HSE predicts that triclinic calcium tantalum oxynitride (CaTaO2N) (P1) has a computed lowest direct bandgap of 4.80 eV, a calculated density of 6.73 g cm⁻³ and a ΔE vs. competing phases of 44 meV/atom. In the lab, CaTaO2N (orthorhombic perovskite, Pnma) shows a band gap of 2.4 eV (powder, diffuse reflectance).
HSE predicts that monoclinic Hf2O5H2 (P21/m) has a computed lowest direct bandgap of 6.14 eV, a calculated density of 7.94 g cm⁻³ and a ΔE vs. competing phases of 109 meV/atom.
GGA-PBE predicts that SrZrN2 (R-3m) has a computed lowest direct bandgap of 0.80 eV.
r²SCAN predicts that orthorhombic VAgLiO4 (Imma) has a computed lowest direct bandgap of 0.79 eV.
r²SCAN+rVV10 predicts that TlAl2SbO6 (C2/m) has a computed lowest direct bandgap of 3.91 eV.
HSE predicts that trigonal cesium hexafluorohafnate (Cs2HfF6) (P-3m1) has a computed lowest direct bandgap of 9.59 eV.
HSEsol gives monoclinic TiCu2BaSe4 (P2/c) a computed lowest direct bandgap of 2.24 eV, a calculated density of 5.02 g cm⁻³ and a ΔE vs. competing phases of -24 meV/atom.
HSE gives trigonal tantalum dioxyfluoride (TaO2F) (P3121) a computed lowest direct bandgap of 4.89 eV. In experiments on TaO2F (perovskite-type with empty A site, Pm-3m), the band gap is 4.1 eV (powder, diffuse reflectance).
r²SCAN+rVV10 gives monoclinic SnCrCsS4 (Pm) a computed lowest direct bandgap of 1.75 eV.
r²SCAN predicts that orthorhombic AuRbO2 (Cmcm) has a computed lowest direct bandgap of 2.33 eV.
HSE predicts that tetragonal Bi2TlO4I (P4/mmm) has a computed lowest direct bandgap of 2.72 eV.
HSE gives orthorhombic NbAgLu2O6 (Pnnm) a computed lowest direct bandgap of 4.09 eV, a calculated density of 7.96 g cm⁻³ and a ΔE vs. competing phases of 53 meV/atom.
HSE gives cubic AgLi2As (F-43m) a computed lowest direct bandgap of 0.33 eV.
HSE gives beta-copper(I) iodide (P-3m1) a computed lowest direct bandgap of 2.90 eV. Experimentally, CuI (sphalerite, F-43m) has a band gap of 2.95 eV (298 K, direct).
HSE predicts that monoclinic strontium hexahydroxocuprate(II) (Sr2Cu(OH)6) (P21/c) has a computed lowest direct bandgap of 4.43 eV.
GGA-PBE gives TlAgTe (Pnma) a computed lowest direct bandgap of 0.69 eV.
HSE predicts that La3Cu3As4 (I-43d) has a computed lowest direct bandgap of 0.93 eV.
HSE gives LiAl(SO4)2 (P1) a computed lowest direct bandgap of 8.42 eV.
HSE gives orthorhombic InScCa2Se4 (Cmmm) a computed lowest direct bandgap of 1.45 eV.
HSE gives KSbS3 (Amm2) a computed lowest direct bandgap of 0.96 eV.
r²SCANh gives Ca2GeSiN4 (Cm) a computed lowest direct bandgap of 3.12 eV and a calculated density of 3.76 g cm⁻³.
HSE predicts that RaSrTe4 (I422) has a computed lowest direct bandgap of 1.90 eV.
HSE gives rhombohedral AgFeNa3H6 (R-3m) a computed lowest direct bandgap of 3.39 eV.
HSE predicts that CsLiMn2Sb2 (I4mm) has a computed lowest direct bandgap of 1.43 eV and a calculated density of 4.56 g cm⁻³.
r²SCAN gives alpha-lithium boron nitride a computed lowest direct bandgap of 4.59 eV.
HSE predicts that orthorhombic Ti2N2BrCl (Pmm2) has a computed lowest direct bandgap of 1.60 eV.
r²SCAN+rVV10 predicts that orthorhombic WLiKCl6 (Pmmm) has a computed lowest direct bandgap of 0.55 eV.
HSE predicts that CsCu3O2 (P63/mmc) has a computed lowest direct bandgap of 2.55 eV.
HSE predicts that manganese germanium diphosphide chalcopyrite has a computed lowest direct bandgap of 2.38 eV and a calculated density of 3.72 g cm⁻³.
r²SCAN+rVV10 predicts that Ag2PbSnS4 (I222) has a computed lowest direct bandgap of 0.87 eV.
HSE gives BaSnP2S6 (P21) a computed lowest direct bandgap of 3.37 eV.
HSE06+D3 predicts that CaMgZnBi2 (P3m1) has a computed lowest direct bandgap of 0.39 eV, a calculated density of 6.77 g cm⁻³ and a ΔE vs. competing phases of 17 meV/atom.